Simulation summary

Within r2SCAN shifted to the HSE06 gap, antifluorite Mg2Si is found to have a long-wavelength refractive index of 3.63, an ε_inf of 13.2, a 589 nm refractive index of 4.72, a lowest photon energy with direct absorption coefficient α_dir ≥ 1 μm⁻¹ of 2.54 eV, a computed absorption threshold measured from the band-gap energy of 1.98 eV and a lowest photon energy with direct absorption coefficient α_dir ≥ 10 μm⁻¹ of 2.57 eV. When Mg2Si (Fm-3m) is measured, the refractive index is 4 (at 550 nm, approximate value) and the electronic permittivity is 13.3 (300 K, quoted from Madelung's handbook).
Within r2SCAN+rVV10, Rb2YBiSe4 [No. 10] is found to have a Pugh ratio (K/G) of 1.69, a P-wave velocity V_P of 3.68 km s⁻¹, a transverse acoustic velocity of 2.12 km s⁻¹, an average elastic wave velocity v_m of 2.35 km s⁻¹, a Debye characteristic temperature of 223 K and a κ_L,min of 0.45 W/m-K.
NbRh5Si [No. 123] was studied in r2SCAN, where its wavelength of the reflectance dip equals 690 nm and its reflectivity at the dip wavelength equals 52 %.
Ti2IrAl [No. 216] was studied in r2SCAN, where its cell volume per atom equals 15.1 Å³ per atom.
Cs2ScPu3O12 [No. 166] was studied in r2SCAN, where its computed energy gap equals 0.89 eV.
La3Au2Al7 [No. 166] was studied in r2SCAN, where its cell volume per atom equals 21.0 Å³ per atom.
Within r2SCAN+rVV10, (H3O)UVO6 [No. 14] is found to have an elastic constant C11 of 43.8 GPa, an elastic constant C12 of 31.2 GPa, an elastic constant C13 of 30.4 GPa, an elastic constant C22 of 94.6 GPa, an elastic constant C23 of 40.7 GPa and an elastic constant C33 of 121 GPa.
AgPtAuF6 [P-31c] was studied in r2SCAN, where its F 2p electron count per atom (filled states) equals 5.6 and its centre of gravity of the occupied F 2p states with respect to the top of the valence band equals -4.82 eV.
Within r2SCAN+rVV10, Pb2CdSnCl8 [No. 10] is found to have a minimum Cd–Cl interatomic distance of 2.63 Å, a minimum Sn–Cl interatomic distance of 2.80 Å and a minimum Pb–Cl interatomic distance of 2.87 Å.
Within r2SCAN, Hf3CBi [No. 63] is found to have a resistivity–mean free path product along the worst axis of 30.4 ×10⁻¹⁶ Ω m².
Within r2SCAN+rVV10, C17H20O [No. 9] is found to have a minimum C–H interatomic distance of 1.08 Å, a first-neighbor distance r(C–C) of 1.34 Å and a minimum C–O interatomic distance of 1.38 Å.
Within r2SCAN, Pt4Ag [No. 166] (remark: metallic, and in good metals electrons carry most of the heat) is found to have a Pugh ratio (K/G) of 4.20, a P-wave velocity V_P of 3.99 km s⁻¹, a transverse acoustic velocity of 1.70 km s⁻¹, an average elastic wave velocity v_m of 1.92 km s⁻¹, a Debye characteristic temperature of 229 K and a κ_L,min of 0.66 W/m-K.